{"compound": "In₃Al₂P₂As₃", "space_group": "Cm", "system": "Ge incorporated on the In sublattice (next to 1 As and 3 P), substitution level 1/9", "method": "DFT-PBE", "substitution energy E_sub [eV]": 1.09}
{"compound": "fergusonite YNbO4", "space_group": "C2/c", "method": "PBE0@PBE", "calculated band-gap energy [eV]": 6.36, "expt.": "band gap 4.55 eV (monoclinic fergusonite, powder, UV-vis diffuse reflectance)"}
{"compound": "Sb6STe8", "space_group": "C2/m", "system": "sheet, 2 layers", "method": "PBE+D3(BJ)", "VBM depth below vacuum [eV]": 4.75}
{"compound": "SnGe₂", "space_group": "P3m1", "system": "neutral Ge monovacancy (next to 4 Ge), 24-atom supercell, Ge-rich conditions", "method": "DFT-PBE", "defect formation enthalpy ΔHf [eV]": 1.55}
{"compound": "HfTe₂ (hafnium ditelluride)", "space_group": "Fd3̄m", "system": "Ti incorporated on the Hf sublattice, substitution level 1/16", "method": "PET-OMat-S (machine-learned potential)", "substitution energy E_sub [eV]": 0.52}
{"compound": "HCaOCl", "space_group": "P63mc", "system": "P substituting for O, 12.5% P", "method": "DFT (r2SCAN)", "lattice parameter a [angstrom]": 3.893, "c-axis length [angstrom]": 10.38, "d_avg (doped site to nearest atom) [angstrom]": 1.384, "atomic volume change ΔΩ/Ω0 [%]": 7.100}
{"compound": "Bi3Sb3Se4Te5", "space_group": "Cm", "method": "MACE-MPA-0+D3(BJ) (machine-learned potential)", "formation energy [eV/atom]": -0.29}
{"compound": "ordered Sb₂Se₀.₅Te₂.₅", "space_group": "C2/m", "system": "(0 1 0) facet, 4.2 Å slab", "method": "DFT (r2SCAN)", "conduction band minimum below the vacuum level [eV]": 3.60}
{"compound": "Cd₅S₃SeTe", "space_group": "R3m", "method": "Stillinger-Weber (force field)", "GH [GPa]": 32.37, "Young's modulus (Voigt–Reuss–Hill average) [GPa]": 81.27, "c11 [GPa]": 99.91, "c12 [GPa]": 33.69, "c13 [GPa]": 31.11, "c33 [GPa]": 106.3}
{"compound": "fcc copper", "system": "(1 1 1) facet, 8.3 Å slab", "method": "DFT-PBEsol", "⟨dNN⟩ [angstrom]": 2.505, "z_max − z_min of the slab's atomic positions [angstrom]": 6.116, "shortest nearest-neighbor distance [angstrom]": 2.505}
{"compound": "Co₂NiSi₆", "space_group": "P3̄m1", "system": "neutral Co monovacancy, 36-atom supercell, elemental reference states", "method": "DFT-PBE", "defect formation enthalpy ΔHf [eV]": 2.58}
{"compound": "RhCo", "space_group": "R3̄m", "system": "(112̄0) facet, 5.3 Å slab", "method": "DFT-PBE", "net magnetic moment μ [μB/atom]": 1.45}
{"compound": "SnSiGeO₆", "space_group": "P1", "system": "neutral O monovacancy (site 6 of 6), 27-atom host supercell", "method": "WC", "calculated largest energy gap near the Fermi level [eV]": 2.964, "calculated E_gap (HOMO-LUMO) [eV]": 2.964}
{"compound": "ordered In₀.₈₇₅Al₀.₁₂₅N", "space_group": "P4̄2m", "system": "neutral N monovacancy (next to 1 Al), 32-atom supercell, elemental reference states", "method": "PBEsol+D3(BJ)", "remark": "doubtful: it includes the strain energy of another functional's geometry", "defect formation enthalpy ΔHf [eV]": 2.41}
{"compound": "InP", "system": "(110) film, about 8 Å thick", "method": "DFT (LDA)", "conduction band minimum below the vacuum level [eV]": 4.31}
{"compound": "Te₈S", "space_group": "C2", "system": "(1 0 0) facet, 11.0 Å slab", "method": "DFT-PBE", "remark": "doubtful: the k-points may have missed a band edge, or a crossing of bands", "conduction band minimum below the vacuum level [eV]": 3.76}
{"compound": "MgIn2HfO6", "space_group": "P-3m1", "system": "(11-20) surface, 7.0 Å film", "method": "HSE06@PBE", "VBM depth below vacuum [eV]": 7.05}
{"compound": "Ba2CoCuO6", "space_group": "P-3m1", "method": "DFT-PBEsol", "remark": "doubtful: the cell and its end members may not have kept one structure", "enthalpy of mixing ΔH_mix from the P63/mmc end members BaCoO₃ and BaCuO₃ [meV/atom]": 3.279}
{"compound": "Al₄GaP₃As₂", "space_group": "Cm", "method": "DFT-PBEsol", "mean atomic volume [A^3/atom]": 21.4}
{"compound": "trirutile iron tellurate", "system": "Se incorporated on the Te sublattice, substitution level 1/4", "method": "DFT-PBE", "remark": "not the ground state", "density of states N(E) averaged over approximately EF ± 0.4 eV [states/eV per atom]": 0.479, "spin polarization near the Fermi level [%]": -37.30, "net spin magnetization integrated over the cell [μ_B]": 28.18, "largest local spin magnetic moment μ_spin [μ_B]": 3.521}
{"compound": "alpha-cristobalite silica", "method": "non-SCC DFTB (tight binding)", "mean atomic volume [A^3/atom]": 13.5, "expt.": "volume 14.27 Å³/atom (296 K, diffraction)"}
{"compound": "ilmenite-type LiNbO3", "space_group": "R-3", "system": "(0001) surface, 4.7 Å film", "method": "DFT-PBEsol", "conduction band minimum below the vacuum level [eV]": 2.55, "expt.": "LiNbO3 (R3c): electron affinity 1.5 eV"}
{"compound": "ordered Zr₀.₂₅Hf₀.₇₅O₂", "space_group": "C222", "method": "DFT-PBEsol", "electron effective mass [m_0]": 0.63}
{"compound": "Sc3Ta3AlGaN2", "space_group": "Amm2", "method": "PET-OMAD-S (machine-learned potential)", "bulk modulus [GPa]": 139}
{"compound": "AlVSe₂S₂", "space_group": "Pm", "system": "free-standing 2D crystal, N = 2 layers", "method": "PBE+D3(BJ)", "remark": "doubtful", "vacuum work function [eV]": 5.63}
{"compound": "ordered Zn₀.₂₅Cd₀.₇₅Se", "space_group": "P4̄3m", "system": "neutral Se monovacancy, 32-atom supercell, elemental reference states", "method": "PET-OMat-S (machine-learned potential)", "defect formation enthalpy ΔHf [eV]": 2.51}
{"compound": "Ge9Si", "space_group": "Cm", "system": "Sb substituting for Ge (site 3 of 9), 1 in 27", "method": "LAK", "remark": "doubtful: it includes the strain energy of another functional's geometry", "substitution energy E_sub [eV]": 1.11}
{"compound": "γ-TiAl", "space_group": "P4/mmm", "system": "(110) surface, 6.0 Å film", "method": "DFT-PBE", "⟨dNN⟩ [angstrom]": 2.803, "z_max − z_min of the slab's atomic positions [angstrom]": 3.972, "shortest nearest-neighbor distance [angstrom]": 2.791}
{"compound": "Cu₂Ni₃Sn₂", "space_group": "C2/m", "system": "(0 0 1) facet, 4.8 Å slab", "method": "DFT-PBE", "density of states N(E) averaged over approximately EF ± 0.2 eV [states/eV per atom]": 0.792}
{"compound": "NiFe", "system": "(110) film, about 9 Å thick ({100} on the underlying cubic axes), with Ru for the outermost Fe", "method": "DFT-PBEsol", "net magnetic moment μ [μB/atom]": 1.32}
{"compound": "Ca₃LaSi₈", "space_group": "P4̄m2", "system": "neutral O in an interstitial position, 24-atom host supercell", "method": "DFT-PBE", "density of states N(E) averaged over approximately EF ± 0.4 eV [states/eV per atom]": 0.294}
{"compound": "NbSSe", "space_group": "P3m1", "system": "free-standing 2D crystal, N = 3 layers", "method": "DFT (LDA)", "remark": "doubtful", "vacuum work function [eV]": 5.20}